Q: What does DFT-r2SCAN give for the (010) VNbO5 surface [Cm] (t_film = 3.7 Å)?
A: The IP is 7.1 eV.

Task: estimate the DFT-PBE result for the (010) AlIn4P4Sb surface [Cm] (t_film = 4.2 Å).
Answer: IP 5.4 eV

Q: What does DFT-PBE give for a neutral Se vacancy defect (site 1 of 5) in a sheet of Sn3SSe5 (supercell of 27 atoms)?
A: The IP is 5.4 eV.

Task: estimate the HSE06@PBE result for a sheet of In2SSe2 [Cm] (2 layers) (remark: doubtful).
Answer: IP 6.7 eV

Task: estimate the HSEsol result for the (110) chalcopyrite InCuSe2 surface [I-42d] (t_film = 8.3 Å).
Answer: IP 5.8 eV
Measurements on InCuSe2 (I-42d) find an ionisation energy of 5.65 eV (single crystal, (011) face, photoelectron spectroscopy).

Task: estimate the HSEsol result for the (001) surface of rock-salt SnTe [Fm-3m] (9.6 Å film).
Answer: IP 4.5 eV

Task: estimate the DFT-PBE result for the (001) surface of perovskite BaZrS3 [Pnma] (10.6 Å film).
Answer: IP 5.8 eV

Task: estimate the DFT-PBE result for a sheet of HfSSe [P3m1] (1 layer).
Answer: IP 5.8 eV

Q: What does PBE+D3 give for a sheet of In2SeS [P3m1] (1 layer) (remark: doubtful)?
A: The IP is 6.3 eV.

Task: estimate the DFT-PBE result for the (110) Ta2O5 surface [Cmmm] (t_film = 11.0 Å).
Answer: IP 6.6 eV

Q: What does DFT (LDA) give for the (10-10) surface of SnGe [P63mc] (3.7 Å film, hydrogen-capped)?
A: The IP is 5.0 eV.

Task: estimate the r2SCAN+rVV10 result for a 2D sheet of SiS2 [P2_1/c] (2-layer-thick film).
Answer: IP 6.8 eV